Simulation summary

When Y3C2 (P-3m1) is calculated with r²SCAN+D4, the barrier to sliding is 3.27 meV/Å² and the barrier to sliding, at the harder gap if there are two is 3.27 meV/Å².
We ran r²SCAN+rVV10 on KIn2Bi2 (P-6m2) and found that its net moment is 0.00 μB/atom.
We ran the RPA on the rivals' mixture (on r²SCAN's orbitals) on NiWP (P-62m, #189) and found that its energy above the rivals' mixture by the RPA is 13 meV per atom.
When La4Bi2Te (I4/mmm) is calculated with r²SCAN+rVV10, the volume is 34.6 Å³/atom.
We ran r²SCAN+rVV10 on MgBi4Te7 (P-3m1, #164) and found that its energy of formation is -0.39 eV/atom.
We ran r²SCAN+D4 on a neutral Te vacancy in BiSb3Te3 (R-3m) (Te-rich) and found that its defect formation energy is 1.61 eV.
We ran the study of adsorption in HSE06 (starting from r²SCAN's structures) on Ga3CuAs2Te2(001) surface (P-4m2, #115) and found that its adsorption energy of C by HSE06 is 4.56 eV.
When Ni2LaSi2 (I4/mmm, #139) is calculated with PBEsol, the density is 6.54 g/cm³, the energy above competing phases is 6 meV/atom and the states at Fermi level is 0.77 per eV per atom.
When ZnAg2SiSe4 (I-4, #82) is calculated with r²SCAN+rVV10, the density is 5.47 g/cm³, the energy above competing phases is 11 meV/atom and the cohesive energy is 3.40 eV/atom.
We ran r²SCAN on Nb8FeRh23 (P4/mmm) and found that its shear modulus is 150 GPa and its Young's modulus is 378 GPa.
When Zr2Dy2N3 (C2/m, #12) is calculated with r²SCAN (remark: 4f moments left out), the net moment is 0.00 μB/atom.
When BaIn2Ge2 (P-3m1) is calculated with r²SCAN, the net moment is 0.00 μB/atom.
We ran r²SCAN on Pd5Te2 (C2/m, #12) and found that its volume is 17.5 Å³/atom.
We ran r²SCAN on MoIrO6 (P21/c, #14) and found that its energy of formation is -1.27 eV/atom.
We ran a search for surface states (r²SCAN) on Sc4C3 (I-43d) and found that its calculated semilocal surface band gap is 0.00 eV.
We ran r²SCAN on Hf4Se (I-42d, #122) and found that its shear modulus is 54 GPa and its Young's modulus is 141 GPa.
We ran r²SCAN on ZnHo3N (Pnma, #62) and found that its density is 9.26 g/cm³, its energy above competing phases is -28 meV/atom and its states at Fermi level is 0.10 per eV per atom.
When PuCu5Al7 (Imm2) is calculated with r²SCAN, the bulk modulus is 118 GPa.
We ran r²SCAN on NeMo12N9 (Imm2, #44) (non-spin-polarized) and found that its energy of formation is -0.05 eV/atom.
We ran r²SCAN+rVV10 on OsPS (P21/c, #14) and found that its volume is 15.1 Å³/atom.
When GeSi7 (P-43m, #215) is calculated with r²SCAN, the density is 2.73 g/cm³, the energy above competing phases is 4 meV/atom and the cohesive energy is 4.57 eV/atom.
When Ba3Bi4 (Fdd2) is calculated with r²SCAN+rVV10, the density is 7.13 g/cm³, the energy above competing phases is 21 meV/atom and the cohesive energy is 3.38 eV/atom.
We ran r²SCAN on Sr6BiAl(BO3)6 (R-3) and found that its shear modulus is 46 GPa and its Young's modulus is 117 GPa.
We ran band alignment in G0W0 (on r²SCAN's bands) on the (120) surface of Cd5OS4 (I-4) and found that its ionisation energy by G0W0 is 7.10 eV and its electron affinity by G0W0 at the most stable face is 5.23 eV.
In experiments on W2InAgO8 (P2/c), the band gap is 3.12 eV (nanostructure, UV-vis diffuse reflectance). When W2InAgO8 (P2/c, #13) is calculated with r²SCAN+rVV10, the calculated band gap is 2.32 eV.
When the (021) surface of C3AsN3F8 (C2/c) is calculated with r²SCAN+rVV10, the surface energy is 0.15 J/m2.
We ran r²SCAN+U+rVV10 on La4PdO8 (Cmmm) and found that its energy of formation is -3.00 eV/atom.
We ran HSE06 on In2Ba3O5F2 (I4/mmm, #139) and found that its least vertical distance from the electrons' band to the next, near its edge, in HSE06, up to 5 eV is 1.06 eV.
When Bi2O3 (P21/c) is measured, the band gap is 2.85 eV (α, monoclinic) and the density is 9.371 g/cm³ (α (bismite), X-ray). When Bi2O3 (β, tetragonal, P-421c) is measured, the band gap is 2.58 eV. When monoclinic Bi2O3 is calculated with HSE06+D3, the calculated least direct gap is 3.55 eV, the calculated band gap with spin-orbit coupling is 3.04 eV, the density is 9.73 g/cm³ and the energy above competing phases is -57 meV/atom.
We ran r²SCAN+U on the (1-10) surface of Y16Mo15O44(AsO4) (P-1) (remark: may be polar) and found that its surface energy is 1.52 J/m2.
When the (102) surface of BeCdGe2P4 (I-42m) is calculated with r²SCAN, the surface energy is 0.80 J/m2.
When Zn on Ge's site in Ca2Ge7O16 (P-4b2) is calculated with r²SCAN, against HSE06's band edges, the defect's donor level, below the conduction-band bottom is 4.41 eV and the defect's deepest level, from the nearer band edge is 2.46 eV.